{"compound": "HfTiO4", "space_group": "C2/m", "method": "r2SCAN+rVV10", "calculated energy gap [eV]": 3.2, "experiment": "HfTiO4 (orthorhombic, Pbcn): optical gap 3.42 eV (film, annealed, indirect allowed transition, XPS Hf:Ti 0.38:0.62, optical absorption)"}
{"compound": "cubic TiCaO₃", "space_group": "Pm3̄m, cubic", "method": "r²SCAN", "atomic volume [Å³ per atom]": 11, "experiment": "TiCaO3 (Pnma): volume 11.18 Å³/atom (diffraction)"}
{"compound": "ordered Hg₀.₅Cd₀.₅", "space_group": "R3̄m, rhombohedral", "system": "(112̄0) facet, 14.2 Å slab", "method": "GGA-PBE", "electronic DOS in a window of about ±0.2 eV centered on the Fermi energy [states/eV per atom]": 0.379}
{"compound": "D023 ZrAl3", "space_group": "I4/mmm", "system": "(100) surface, 8.0 Å film", "method": "GGA-PBE", "work function φ [eV]": 4.2, "experiment": "ZrAl3 (phase not stated): work function 3.31 eV (1400 K, approximate)"}
{"compound": "C54 TiGe₂", "space_group": "Fddd, orthorhombic", "system": "V_Ge×, 36 atoms per supercell", "method": "r²SCAN", "electronic DOS in a window of about ±0.4 eV centered on the Fermi energy [states/eV per atom]": 0.414}
{"compound": "ordered W₀.₂₅Mo₀.₇₅N", "space_group": "P3̄m1, trigonal", "system": "Bi_W, sublattice concentration 1/4", "method": "GGA-PBE", "cell parameter a [Å]": 2.886, "length of lattice vector c [Å]": 11.66, "average bond length at the dopant site (6 nearest neighbors) [Å]": 2.442, "relative change in mean atomic volume [%]": 3.572}
{"compound": "NiMoSi", "system": "(110) surface slab, slab thickness of about 10 Å, surface indexed in the ordered cell", "method": "r²SCAN", "work function φ [eV]": 4.9}
{"compound": "α-V2O5", "space_group": "Pmmn", "system": "sheet, 1 layer", "method": "SevenNet-0+D3(BJ) (machine-learned potential)", "energy of cleavage [J/m2]": 0.4}
{"compound": "Sn₂HfTeSe₅", "system": "two-dimensional crystal", "method": "GGA-PBEsol", "calculated energy gap [eV]": 0.0}
{"compound": "ordered SnS₁.₅Se₀.₅", "space_group": "Pm, monoclinic", "system": "two-dimensional crystal, 2-layer-thick film", "method": "rev-vdW-DF2", "remark": "doubtful", "E_vac − E_CBM [eV]": 5.9}
{"compound": "InScCS", "space_group": "P3m1, trigonal", "system": "V_In×, 36 atoms per supercell", "method": "r²SCAN", "calculated maximum gap around the Fermi energy [eV]": 0.642, "calculated HOMO-LUMO gap [eV]": 0.000}
{"compound": "ordered Al₁.₅Ga₀.₅O₃", "space_group": "R3, rhombohedral", "system": "V_Al× (site 3 of 3), 40 atoms per supercell", "method": "DFT-LDA", "calculated maximum gap around the Fermi energy [eV]": 4.423, "calculated HOMO-LUMO gap [eV]": 0.000, "experiment": "Al1.5Ga0.5O3 (alloy, R-3c): band gap 7.88 eV (film, XPS energy-loss onset)"}
{"compound": "ZnSiN₂", "space_group": "R3̄m, rhombohedral", "system": "(112̄0) facet, 4.3 Å slab", "method": "GGA-PBE", "remark": "doubtful: the cell's symmetry or starting geometry may have kept it from a lower structure", "work function φ [eV]": 4.5}
{"compound": "monoclinic Ga₂O₃", "system": "(001) facet, 11.2 Å slab", "method": "rev-vdW-DF2", "calculated energy gap [eV]": 1.3, "experiment": "bulk Ga2O3 (β, C2/m): optical gap 4.7 eV (single crystal, (001) face, UV transmission)"}
{"compound": "GaP", "system": "(110) facet, 5.8 Å slab", "method": "HSE06@PBE", "IP [eV]": 5.8, "experiment": "ionisation energy 5.98 eV (single crystal, (110) face, 1x1 surface)"}
{"compound": "SnCuAg₂", "space_group": "P2₁/m, monoclinic", "system": "(100) facet, 14.6 Å slab", "method": "GGA-PBEsol", "electronic DOS in a window of about ±0.2 eV centered on the Fermi energy [states/eV per atom]": 0.299}